When IrCu16Y7O32 (C2) is calculated with r²SCAN+U, the atomic volume is 10.8 Å^3/atom.

When SnLaSbO6 (P312) is calculated with r²SCAN, the atomic volume is 14.3 Å^3/atom.

We ran r²SCAN on NeV8N8 (P-6m2) (spin-unpolarized) and found that its atomic volume is 8.8 Å^3/atom.

We ran r²SCAN on In4Li5 (P-3m1) and found that its atomic volume is 19.3 Å^3/atom.

When Zr4MnCu (I422) is calculated with r²SCAN, the atomic volume is 19.6 Å^3/atom.

When TbSeBr (Pmmn) is calculated with rev-vdW-DF2, the atomic volume is 30.8 Å^3/atom.

We ran r²SCAN+rVV10 on HfMoO4 (P21/c) and found that its atomic volume is 11.7 Å^3/atom.

When Sc7PdB24O48 (P1) is calculated with r²SCAN, the atomic volume is 11.3 Å^3/atom.

We ran r²SCAN+rVV10 on PbS3 (P2_1/m) and found that its atomic volume is 26.6 Å^3/atom.

When antifluorite Rh2P is calculated with r²SCAN, the atomic volume is 13.9 Å^3/atom. As measured, it has a volume of 13.90 Å³/atom (diffraction).

We ran r²SCAN on YPt3Al2 (P63/mmc) and found that its atomic volume is 17.1 Å^3/atom.

When ScSbS3 (C2/m) is calculated with optB86b-vdW, the atomic volume is 22.9 Å^3/atom.

When MgPb2O5 (Cmcm) is calculated with HSE, the atomic volume is 14.3 Å^3/atom.

When ordered ZnSe0.75S0.25 (Pmm2) is calculated with r²SCAN+rVV10, the atomic volume is 21.6 Å^3/atom.

We ran r²SCAN on AlPdSc2 (P4/mmm) and found that its atomic volume is 18.6 Å^3/atom.

When Nb8RaO14 (Pbam) is calculated with r²SCAN, the atomic volume is 12.6 Å^3/atom.

We ran r²SCAN on Nb3C2 (Immm) and found that its atomic volume is 13.1 Å^3/atom.

When In3Se2S2 (C2/m) is calculated with r²SCAN+rVV10, the atomic volume is 23.5 Å^3/atom.

We ran r²SCAN on Mo7RuSc16O48 (Fmmm) and found that its atomic volume is 11.7 Å^3/atom.

When normal spinel In2MgS4 is calculated with r²SCAN+rVV10, the atomic volume is 22.2 Å^3/atom. In the lab, it shows a volume of 21.80 Å³/atom (diffraction).

When Sn2V (Fddd) is calculated with GGA-PBEsol, the atomic volume is 19.6 Å^3/atom. In experiments on it, the volume is 20.24 Å³/atom (diffraction).

When Cu3Y2 (Cmce) is calculated with r²SCAN, the atomic volume is 18.9 Å^3/atom.

We ran r²SCAN on CaSi2B2O8 (P-1) and found that its atomic volume is 8.3 Å^3/atom. As measured, CaSi2B2O8 (Pnma) has a volume of 10.45 Å³/atom (298 K, diffraction).

When tetragonal ZrOS (P4/nmm) is calculated with r²SCAN+rVV10, the atomic volume is 13.7 Å^3/atom. Experimentally, ZrOS (P213) has a volume of 15.40 Å³/atom (diffraction).

We ran GGA-PBEsol on Ni3BaSi2 (P6_3/mmc) and found that its atomic volume is 16.4 Å^3/atom.

We ran r²SCAN on TaUC2 (R-3m) (spin-unpolarized) and found that its atomic volume is 12.8 Å^3/atom.

We ran r²SCAN on Sn2Pr (Cmmm) and found that its atomic volume is 28.6 Å^3/atom.

When PdCa2O3 (Immm) is calculated with r²SCAN, the atomic volume is 13.1 Å^3/atom.

When TiSc2O5 (Cmc2_1) is calculated with HSE, the atomic volume is 12.4 Å^3/atom.

When Cu8PdSc3 (R-3m) is calculated with r²SCAN, the atomic volume is 14.5 Å^3/atom.

We ran r²SCAN+rVV10 on Sn2Na6Se7 (C2/c) and found that its atomic volume is 27.4 Å^3/atom. As measured, Sn2Na6Se7 (C2/c) has a volume of 28.09 Å³/atom (diffraction).

We ran r²SCAN on TlCa3N (Pm-3m) and found that its atomic volume is 23.8 Å^3/atom.